Cd₅Zn₃Hg₂S₄Se₆ (space group Cm, No. 8); Stillinger-Weber (force field); volume per atom: 25 A^3/atom
ordered GaP₀.₅As₀.₅ (space group R3̄m, No. 166); PBEsol; volume per atom: 22 A^3/atom
ordered Ge₀.₇₅Si₀.₂₅ (space group Pmc2₁, No. 26); r2SCAN; volume per atom: 22 A^3/atom
Ga₂LuCeO₆ (space group R32, No. 155); SevenNet-l3i5 (machine-learned potential); volume per atom: 12 A^3/atom
FePt2Ga (space group I4/mmm); MACE-MPA-0 (machine-learned potential); volume per atom: 15 A^3/atom
Pd₅Sc₄Y (space group P4/mmm, No. 123); PET-OMAD-S (machine-learned potential); volume per atom: 18 A^3/atom
Cu2ZnBr4 (space group P-42m); PBEsol; volume per atom: 24 A^3/atom
ZrCuAgSi2 (space group F222); PET-OMAD-S (machine-learned potential); volume per atom: 15 A^3/atom
AlCl₃ (space group R3̄, No. 148); rev-vdW-DF2; volume per atom: 22 A^3/atom [experiment: AlCl3 (C2/m): volume = 22.09 Å³/atom (diffraction)]
NbHfVC₃ (space group P3m1, No. 156); MACE-MPA-0 (machine-learned potential); volume per atom: 11 A^3/atom
Mg3ZnAl3Ge2 (space group P-62m); PBEsol; volume per atom: 18 A^3/atom
Ag₂YBa (space group P4/mmm, No. 123); r2SCAN; volume per atom: 28 A^3/atom